Crystal & Symmetry & System & Method & Remark & Result & lab value \\
\hline
hexagonal Na3Sb & P63/mmc & - & LDA & - & calculated minimum direct band gap 0.552 eV & band gap = 1.1 eV (α) \\
tin & #194 & - & r2SCAN & - & near-Fermi-level density of states (DOS, window half-width ≈ 0.2 eV) 0.026 states/eV per atom; polycrystalline shear modulus in the Voigt-Reuss-Hill approximation 25.55 GPa; E_Hill 64.06 GPa; single-crystal elastic constant C11 80.25 GPa; single-crystal elastic constant C12 28.25 GPa; single-crystal elastic constant C13 20.84 GPa & Sn (I41/amd): shear modulus = 17.2 GPa, Young's modulus = 45 GPa (293 K) \\
AsSe3Sn & - & nanosheet, +4.8% uniaxial strain in its plane, at right angles to a shortest lattice vector & PBEsol & - & ionisation energy 5.21 eV & - \\
BN6Sc3Y2 & #156 & - & SevenNet-l3i5 (machine-learned potential) & - & heat of formation -1.16 eV atom⁻¹ & - \\
As2In3P & #156 & -2% uniaxial strain along [0001] & PBE & - & volume per atom 28.3 A^3/atom & - \\
ordered In0.5Al0.5GaO3 & #146 & +3% uniaxial strain along [1-100], other dimensions held & PBE0@PBE & - & calculated minimum direct band gap 4.480 eV & - \\
Mg2Hg3Te5 & Imm2 & - & PBEsol & - & lattice parameter a 4.611 angstrom; lattice constant b 22.97 angstrom; c-axis lattice parameter 6.437 angstrom; mass density 6.276 g/cm^3; mean NN distance 2.797 angstrom & - \\
ordered CdS0.25Se0.25Te0.5 & #6 & at 2 GPa & Stillinger-Weber (force field) & without LO-TO splitting & top zone-centre optical mode 350 1/cm & - \\
CoPt2NiV4 & Pm & - & revPBE & - & near-Fermi-level density of states (DOS, window half-width ≈ 0.2 eV) 0.910 states/eV per atom; spin polarization near EF 15.92 %; maximum spin magnetic moment on a single atom 0.906 Bohr magnetons & - \\
boron nitride & #42 & - & vdW-DF-cx & - & calculated energy band gap 3.06 eV & BN (hexagonal, P63/mmc): band gap = 5.8 eV (298 K) \\
CaF2I2Mn & #166 & - & RPBE & - & net magnetic moment μ 0.83 Bohr magnetons per atom & - \\
Bi2S2SnTe2 & #119 & - & LDA & doubtful: it includes the strain energy of another functional's geometry & heat of formation -0.18 eV atom⁻¹ & - \\
Si5C4Ge & Imm2 & - & PBEsol & - & heat of formation -0.01 eV atom⁻¹ & - \\
MgO6Sr2Te & #123 & P4/mmm order with 33% unlike pairs & r2SCAN+D4+SOC & - & energy difference ΔE with respect to the Fm-3m ordered configuration 252.2 meV per atom & - \\
HfW2TiSi4 & Pm & - & PBEsol & - & heat of formation -0.42 eV atom⁻¹ & - \\
Hg2PbTe4Zn & #25 & +1% biaxial strain in the (001) plane, other dimensions held & PBE & - & calculated energy band gap 0.15 eV & - \\
CuAl2-type AuPb2 & - & - & r2SCAN & - & near-Fermi-level density of states (DOS, window half-width ≈ 0.2 eV) 0.374 states/eV per atom & - \\
cuprite dicopper oxide & - & +4.5% uniaxial strain along [110] & PBE+D4 & - & minimum optical phonon frequency ω_min at the Γ point (imaginary modes negative) 64.57 1/cm & - \\
PbSn3O4 & Cm & at 1 GPa & rev-vdW-DF2 & - & d_max from Sn to its first coordination shell 2.469 angstrom; volume change -3.336 % & - \\
AuNi2TiZn2 & #99 & -2.4% biaxial strain in the (100) plane, other dimensions held & PBE & - & near-Fermi-level density of states (DOS, window half-width ≈ 0.2 eV) 0.706 states/eV per atom; average in-plane normal stress (+ tensile, − compressive) -7.844 GPa & - \\
SiO2 & P6222 & -1% biaxial strain in the (0001) plane & PET-OMat-S+D3(BJ) (machine-learned potential) & - & volume per atom 13.7 A^3/atom & unstrained SiO2 (P6222): volume = 13.23 Å³/atom (diffraction) \\
F12K4MoPt & #166 & - & PBE & - & net magnetic moment μ 0.11 Bohr magnetons per atom & - \\
Au & Fm-3m & - & r2SCAN & - & near-Fermi-level density of states (DOS, window half-width ≈ 0.2 eV) 0.279 states/eV per atom; mean Fermi velocity ⟨vF⟩ 13.93 10⁵ m/s & - \\
CdMn2ZnS4 & Pm & - & PBE & not the ground state & net magnetic moment μ 1.25 Bohr magnetons per atom & - \\
LaNbO8Si2 & #119 & +1.6% biaxial strain in the (100) plane & PBE & doubtful: the k-points may have missed a band edge, or a crossing of bands & average electron effective mass 2.75 m_0 & - \\
Cd2HgS2Se & P3m1 & +0.8% biaxial strain in the (0001) plane & PET-MAD-S 1.6 (machine-learned potential) & - & elastic strain energy 0.893 meV per atom; average in-plane normal stress (+ tensile, − compressive) 0.675 GPa & - \\
Cu3Au-type Ir3Nb & - & at 7.5 GPa & PBEsol & - & volume per atom 14.3 A^3/atom & Ir3Nb (Pm-3m) at ambient pressure: volume = 14.72 Å³/atom (diffraction) \\
NbO6Rb2Sb & #225 & - & PBEsol & - & polycrystalline shear modulus in the Voigt-Reuss-Hill approximation 122.5 GPa; E_Hill 297.6 GPa; single-crystal elastic constant C11 370.2 GPa; single-crystal elastic constant C12 75.21 GPa; single-crystal elastic constant C44 108.2 GPa & - \\
cubic calcium zirconium oxide & - & on the lattice of SrZrO3 & PW91 & doubtful & harmonic mean of the directional hole effective masses 1.320 m_0 & - \\
lithium bismuthide & #194 & - & MACE-MPA-0 (machine-learned potential) & - & volume per atom 20.9 A^3/atom & - \\
HfMoNSi & #160 & - & PET-MAD-S 1.6 (machine-learned potential) & - & volume per atom 13.7 A^3/atom & - \\
ordered Zr0.5Ti0.5N & #123 & -1.5% uniaxial strain along [001] & r2SCAN+rVV10 & - & near-Fermi-level density of states (DOS, window half-width ≈ 0.2 eV) 0.386 states/eV per atom; mean Fermi velocity ⟨vF⟩ 7.884 10⁵ m/s & - \\